DFT results

r2SCAN run on Ni-Ta-Ga compound Ni₂TaGa (#225), (110) surface plane, no spin finished: work function φ = 4.54 eV
Our DFT code (PBEsol) run on HfO2: monoclinic HfO2 with 2 Al added, and 2 Hf and 1 O removed, structure 0f2a97 finished: energy difference ΔE with respect to the starting configuration = -0.43 eV
PBE run on C15 Al₂Sr finished: heat of formation = -0.26 eV/atom
r²SCAN+rVV10 run on orthorhombic thallium iodide finished: volume = 38.2 Å3/atom [measured: volume = 38.86 Å³/atom (diffraction)]
r2SCAN run on Mg3AlP3 (P21/c) finished: volume = 21.6 Å3/atom
DD-RSH-CAM with spin-orbit coupling run on KI (Cmcm) finished: computed energy band gap = 6.03 eV [measured: KI (rocksalt, Fm-3m): band gap = 6.0 eV]
VASP (HSE06 single points, Freysoldt) run on VO3 (threefold site) with Sc and Al neighbors in 4.4 nm of HfO₂ over 3.58 nm of SiO₂ finished: Eb = 2.02 eV, program/erase window = 2.65 V, log10 of the retention time in seconds = 5.79, common logarithm of the time to erase in seconds = -3.77
r²SCAN+rVV10 run on barium tin sulfide (BaSnS₃) (#62), (012) surface plane finished: surface energy per unit area = 0.59 J/m²
r2SCAN run on radium scandium gallium oxide (Ra₂ScGaO₅) (#194) finished: computed minimum direct band gap = 2.39 eV
VASP (PBEsol) run on Si, doped with 10^18 cm⁻³ In and 10^19.8 cm⁻³ Sb, grown at 900 °C finished: log10 p (cm^-3) = 12.09, log₁₀ of the charge carried by compensating defects in e per cm³ = 19.8, log₁₀ of the solute saturation concentration in cm⁻³ = 15.82, supersaturation Δμ = 0.295 eV
Our DFT code (PBE-D4) run on ATO-type SiO2 with 0 CF2 bridges finished: bulk modulus under uniform strain = 20.8 GPa, static relative permittivity = 3.66, H₂O binding energy (BE) = 28.9 kJ/mol
r²SCAN+rVV10 run on PbI2 (Fm-3m) finished: magnetic moment per atom = 0.00 Bohr magnetons per atom
r²SCAN+rVV10 run on H₂N₂Th (#14) finished: volume = 11.1 Å3/atom
r2SCAN run on cesium gadolinium oxide (Cs₅GdO₄) (#36) finished: volume = 29.5 Å3/atom
HSE06 run on Sr3GaAlAs4 (C2) finished: computed minimum direct band gap = 1.65 eV
PBEsol run on cesium barium indium telluride (CsBaInTe₃) (#63), compare: mixture finished: GGA-PBEsol atomic volume = 43.43 Å3/atom, formation energy calculated with the PBEsol functional = -1.032 eV/atom
PBE run on Ni3TiS5 (P-3m1) finished: decomposition energy ΔEd (compound minus competing phases) = 46 meV per atom
PBEsol run on magnesium rhodium germanide (Mg₂Rh₃Ge) (#164) finished: heat of formation = -0.62 eV/atom
r²SCAN+rVV10 run on strontium tin sulfide (SrSnS₃) (#62) finished: computed energy band gap = 1.08 eV
DD-r²SCANH with spin-orbit coupling run on lithium copper telluride (LiCuTe) (#129) finished: DD-r2SCANH minimum direct gap minus fundamental gap = 0.38 eV
r2SCAN run on potassium tin oxide (K₂SnO₂) (#19) finished: computed energy band gap = 2.67 eV
PBEsol run on Mg2HfCo4Si4 (I4/mmm) finished: volume = 13.7 Å3/atom
r2SCAN run on N₄O₃Si₃Y₂ (#113) finished: volume = 11.8 Å3/atom
r2SCAN run on lanthanum nickel antimonide (La₂NiSb₄) (#115) finished: magnetic moment per atom = 0.00 Bohr magnetons per atom
r2SCAN run on Er-Mg-Co compound Er₂MgCo₂ (#65) (remark: 4f levels left out) finished: computed energy band gap = 0.00 eV
rev-vdW-DF2 run on GePbS₂ (#26) finished: mass per unit volume = 5.96 g/cm^3
r2SCAN run on Ir-Al compound Ir₇Al (#65) finished: heat of formation = -0.22 eV/atom
PBE run on Th-Sn compound Th₂Sn (#140), (211) surface plane finished: work function φ = 3.60 eV
r2SCAN run on SiC: 4H-SiC with 3 C added, in charge state +1, structure 603c70 finished: energy difference ΔE with respect to the starting configuration = -5.35 eV
r2SCAN run on palladium bismuth telluride (Pd₂BiTe) (#187), (10-10) surface plane finished: surface energy per unit area = 0.62 J/m²
VASP (PBEsol with hybrid band edges) run on WSe₂ with 10^20.7 niobium dopant atoms per cubic centimetre, synthesized at 1100 °C with the anion share set to 0.6 (remark: an upper limit) finished: log₁₀ of the charge carried by compensating defects in e per cm³ = 12
r2SCAN run on platinum silver phosphide (Pt₅AgP) (#123) finished: volume = 15.5 Å3/atom